First-principles data

Crystal  Symmetry  System  Method  Remark  Result  lab value
TiSe  P6_3/mmc  +2.4% (0001) biaxial strain  SevenNet-l3i5 (machine-learned potential)  without LO-TO splitting  ω_max(Γ) 187 cm^-1  -
NbTa2Ti3C6  P3m1  -  PET-MAD-S 1.6 (machine-learned potential)  without LO-TO splitting  ω_max(Γ) 688 cm^-1  -
VTiZrN3  P3m1  -  DFT (PBEsol)  -  volume 9.8 Å3/atom  -
MgHgSeTe  R3m  -  DFT (PBE)  -  theoretical E_gap 0.20 eV  -
L10 CoPt  P4/mmm  at 6 GPa  DFT (PBE)  -  near-Fermi-level density of states (DOS, window half-width ≈ 0.2 eV) 1.041 states/eV per atom; average Fermi velocity 4.031 10⁵ m/s; degree of spin polarisation around EF -60.65 %; highest spin moment of any atom 1.816 Bohr magnetons  CoPt (P4/mmm): ordered moment = 1.7 μB (for Co, on a powder)
AlMg  Imma  -  MS2  -  volume 19.0 Å3/atom  -
HfMoS4  P-6m2  -  DFT-LDA  doubtful  near-Fermi-level density of states (DOS, window half-width ≈ 0.2 eV) 0.146 states/eV per atom  -
AlLiSe2  R-3m  -  PET-OMat-S (machine-learned potential)  without LO-TO splitting  ω_max(Γ) 395 cm^-1  -